1. Ba2SrSn3O9 (space group Cmmm): MACE-MPA-0 (machine-learned potential) (remark: without LO-TO splitting) maximum zone-center phonon frequency (no LO-TO splitting) 695 1/cm
2. trigonal HgCd₂S₂Se (space group P3m1, No. 156), applied [0001]–[11-20] shear of +3%: CHGNet 0.3.0 (machine-learned potential) energy difference ΔE with respect to the unstrained lattice 0.450 meV per atom, shear stress 0.167 GPa
3. zinc-blende niobium nitride (space group F-43m, No. 216): PBE atomic volume 13.5 Å³ per atom; vs experiment: NbN (Fm-3m): volume 10.57 Å³/atom (diffraction)
4. trigonal Cs₂CuScCl₆ (space group P-3m1, No. 164): HSE06 theoretical energy band gap 3.58 eV
5. NbAsO5 (space group P4/nmm), +2% uniaxial strain along [110]: PBE0@PBE theoretical minimum direct energy gap 5.902 eV
6. InGa3Al2P6 (space group P-4m2), -3% biaxial strain in the (110) plane: PBEsol out-of-plane strain normal to (110) 2.878 %
7. trigonal Si₃C (space group P3m1, No. 156): r2SCAN+rVV10 E_f 0.28 eV atom⁻¹
8. rhombohedral zinc metastannate (ZnSnO₃) (space group R32, No. 155), biaxially strained by -1.2% in the (0001) plane: PBE energy difference ΔE with respect to the unstrained lattice 3.529 meV per atom, average in-plane stress (tensile positive) -3.773 GPa
9. rhombohedral ordered AlP₀.₇₅As₀.₂₅ (space group R3m, No. 160), applied [0001]–[11-20] shear of +1.5%: PBE theoretical minimum direct energy gap 2.214 eV
10. BiSb3Se4Te2 (space group Pm), +3% biaxial strain in the (001) plane: MACE-MPA-0+D3(BJ) (machine-learned potential) energy difference ΔE with respect to the unstrained lattice 9.376 meV per atom, average in-plane stress (tensile positive) 1.736 GPa
11. rhombohedral WNi (space group R-3m, No. 166): PBE density of states within about 0.2 eV of the Fermi energy 1.082 states/eV per atom, average Fermi velocity 4.273 10⁵ m/s
12. rock-salt aluminum phosphide: PET-OMat-S (machine-learned potential) total energy per atom referenced to the wurtzite (B4) structure 281.4 meV per atom
13. MnVSb2Br2 (space group Pm): SevenNet-0 (machine-learned potential) (remark: doubtful: it relaxed to a cell whose proportions differ from the given one's by over 8%) Hill shear modulus 9.82 GPa, modulus of elasticity (Hill average) 26.04 GPa
14. rock-salt AgF (space group Fm-3m), -2.4% uniaxial strain along [001]: PET-MAD-S 1.6 (machine-learned potential) (remark: without LO-TO splitting) maximum zone-center phonon frequency (no LO-TO splitting) 242 1/cm; vs experiment: unstrained AgF (NaCl structure, Fm-3m): zone-centre TO phonon 5.1 THz
15. Pb2SnTiO6 (space group Fm-3m): PBE (remark: doubtful: it includes the strain energy of another functional's geometry) relative energy E_rel (reference: P4mm structure) 24.82 meV per atom
16. trigonal MgCdZnO₃ (space group P3m1, No. 156), +1.5% uniaxial deformation along [1-100]: CHGNet 0.3.0 (machine-learned potential) energy difference ΔE with respect to the unstrained lattice 0.372 meV per atom, uniaxial stress (tension positive) 1.000 GPa